DFT results

## FeCo4Ni3 (P3m1), cobalt-site gallium (Ga_Co) (next to 6 Co, 3 Fe and 3 Ni), 6.25% Ga doping
DFT (PBEsol) results
density of states within about 0.4 eV of the Fermi energy: 1.279 states/eV per atom
near-E_F spin polarization: -41.05 %
total magnetic moment per cell: 37.29 Bohr magnetons
largest single-site spin moment (m_max): 1.758 Bohr magnetons

## FeTi (Pm-3m), neutral Ti vacancy, 32-atom cell
DFT (PBE) results
density of states within about 0.4 eV of the Fermi energy: 0.482 states/eV per atom

## LiFe6Ge4 (R-3m)
DFT (r2SCAN) results
remark: not the ground state; doubtful: it includes the strain energy of another functional's geometry
formation energy: -0.06 eV atom⁻¹

## WSeTe (R3m), 2D sheet, 2L
MACE-MPA-0+D3(BJ) (machine-learned potential) results
energy of cleavage: 0.68 J/m²

## HfZrTi4N6 (C2/m), neutral nitrogen vacancy (V_N) (next to 1 Hf, 3 Ti and 2 Zr), 24-site supercell
DFT (r2SCAN) results
mean outward displacement of first-shell atoms from the defect site: 0.044 angstrom
maximum host-atom displacement Δr_max: 0.083 angstrom

## cubic Hf3N4 (I-43d), nitrogen-site germanium (Ge_N), 1 of 16 replaced
DFT (PBEsol) results
energy of substitution: 7.07 eV

## B3N2P (P3m1), (11-20) facet, slab thickness = 4.1 Å
PET-OMat-S (machine-learned potential) results
surface energy: 1.04 J/m²

## ScInGa2O6 (Cm)
DFT (PBEsol) results
formation energy: -2.31 eV atom⁻¹

## Cs2PbSnBr5Cl (Amm2)
DFT (PBE) results
formation energy: -1.41 eV atom⁻¹

## WMo (Imma), (001) facet, slab thickness = 13.3 Å
LDA (VWN) results
density of states within about 0.2 eV of the Fermi energy: 0.682 states/eV per atom

## Hf3ZrO8 (Amm2), oxygen-site nitrogen (N_O) (site 2 of 6), 1 of 16 replaced
DFT (PBEsol) results
a-axis length: 3.563 angstrom
b-axis lattice constant: 7.214 angstrom
lattice constant c: 10.21 angstrom
mean distance between the dopant and its 2 nearest neighbours: 2.076 angstrom
relative variation of the volume per atom: 0.639 %

## Zn2SeTe (P3m1), (11-20) facet, slab thickness = 6.1 Å
DFT (LDA) results
surface energy: 0.40 J/m²

## Sn3PbS4 (Pm-3m)
WC results
theoretical bandgap: 0.00 eV

## AlGa3As4 (Pm-3m), Sn substituting for Al, 1 in 4
SevenNet-l3i5 (machine-learned potential) results
energy of substitution: 0.47 eV

## Ru5Ni (Pmn2_1), (100) facet, slab thickness = 5.4 Å
r2SCAN+rVV10 results
workfunction: 4.60 eV

## LiPS3 (C2/m), (110) facet, slab thickness = 22.5 Å
vdW-DF2 results
CBM depth below vacuum: 4.48 eV

## MgSnO3, (0001)-oriented film, with a thickness of about 10 Å
HSEsol results
CBM depth below vacuum: 2.91 eV

## Li3Zn2SbO6 (C2/m), (010) surface, 4.6 Å film
DFT (PBE) results
CBM depth below vacuum: 3.37 eV

## In2Sb2TeSe5, sheet
hybrid DFT (HSE06) results
remark: doubtful: it includes the strain energy of another functional's geometry
enthalpy of mixing from the two-dimensional end members InSbTe3 and InSbSe3 of the same structure type: 28.24 meV atom⁻¹

## Hf3ZrS8 (P-3m1)
rVV10 results
a-axis length: 3.676 angstrom
lattice constant c: 23.38 angstrom

## K2S (Fm-3m), (111) facet, slab thickness = 12.5 Å
vdW-DF-cx results
ionization energy: 2.85 eV

## Zr3WMo2N6 (R3)
DFT (PBEsol) results
elastic constant C33: 727.7 GPa
elastic constant C44: 234.1 GPa
isotropic Poisson ratio (VRH): 0.282

## 2H-AlP, (11-20) facet, slab thickness = 7.7 Å
DFT (PBEsol) results
surface energy: 0.90 J/m²

## cubic GaP, (110) facet, slab thickness = 3.9 Å
HSE06@PBE results
ionization energy: 6.07 eV
observed: ionisation energy 6.01 eV ((110) face)

## GeSiCSn (P3m1), (11-20) facet, slab thickness = 7.4 Å
DFT (PBE) results
ionization energy: 4.51 eV

## LiCaCu4 (Cmmm), Zr substituting for Ca, under +0.5% of biaxial strain in the (100) plane ({11-20} on the underlying hexagonal axes), 25% Zr
DFT (PBE) results
remark: doubtful
a-axis length: 4.958 angstrom

## Li8SrCaB4O12 (P2/m)
DFT (PBE) results
electron effective mass m*: 0.60 m0

## TaWMoN3 (P3m1), neutral antisite molybdenum on the tungsten sublattice (Mo_W), 24-site supercell
DFT (PBEsol) results
density of states within about 0.4 eV of the Fermi energy: 0.463 states/eV per atom

## CdZnTe2 (R3m), neutral cadmium vacancy (V_Cd), 28-site supercell
DFT (PBE) results
remark: doubtful
total magnetic moment per cell: 0.459 Bohr magnetons
largest single-site spin moment (m_max): 0.038 Bohr magnetons

## GaAl2N3 (Cmc21)
PBE0@PBE results
theoretical largest spacing between adjacent energy levels near the Fermi level: 5.075 eV
theoretical E_LUMO − E_HOMO: 5.075 eV
observed: GaAl2N3 (alloy, P63mc): band gap 4.87 eV (film, optical transmittance and reflectance)

## 3R-WS2 (R3m), 2D sheet, 2L
HSE06@PBE results
remark: doubtful
CBM depth below vacuum: 3.52 eV

## ZrSn2 (Fddd), (010) facet, slab thickness = 9.7 Å
DFT (PBE) results
surface energy: 1.06 J/m²